Simulation summary

[hybrid DFT (HSE06)] NbAlPb₂O₆ (space group Fm3̄m, cubic): bulk modulus = 190 GPa
[PBEsol+DMFT] Ti5Mn4Co (space group P4/mmm): largest lasting moment of a d shell in the paramagnet = 0.475 μB, largest instantaneous moment of a d shell = 1.972 μB, mass enhancement of the quasiparticles = 1.390
[rev-vdW-DF2] Pb₅Te₂I₆ (space group C2/m, monoclinic): volume = 39 Å³ per atom
[M06-SX] Pt₂TiS₂Se₄ (space group Cm, monoclinic), fixed ZrPt₂S₂Se₄ cell: calculated smallest direct gap = 1.532 eV
[hybrid DFT (HSE06)] PtNi₄Pd₄ (space group I4/mmm, tetragonal): calculated band gap = 0.0 eV
[MACE-MPA-0 (machine-learned potential)] Nb3GaN (space group Cmcm), +0.8% biaxial strain in the (001) plane: energy relative to the unstrained cell = 1.734 meV/atom, mean in-plane stress, positive in tension = 2.331 GPa
[MACE-MPA-0 (machine-learned potential)] Al₂Rh₄FeMg (space group P4/mmm, tetragonal) (remark: without LO-TO splitting): highest zone-center phonon frequency = 338 cm⁻¹
[DFT (PBEsol)] Zr₅MoN₅ (space group C2/m, monoclinic), fixed HfZr₅N₅ cell: density of states within about 0.4 eV of the Fermi level = 0.517 states/eV per atom
[hybrid DFT (HSE06)] Cs₂Te₅ (space group C2/m, monoclinic), fixed Rb₂Te₅ cell: calculated band gap = 1.1 eV
[DFT (LDA)] pyrite-type MgSe₂ (space group Pa3̄, cubic): volume = 21 Å³ per atom
[PBE+U] AlFeRbF₆ (space group Imma, orthorhombic): largest spin moment on one atom = 3.790 μB
[PET-OMat-S (machine-learned potential)] fluorite-type Sn₂Pt (space group Fm3̄m, cubic), biaxially strained by +1.5% in the (111) plane: volume = 23 Å³ per atom [lab value: unstrained Sn2Pt (Fm-3m): volume 22.19 Å³/atom (diffraction)]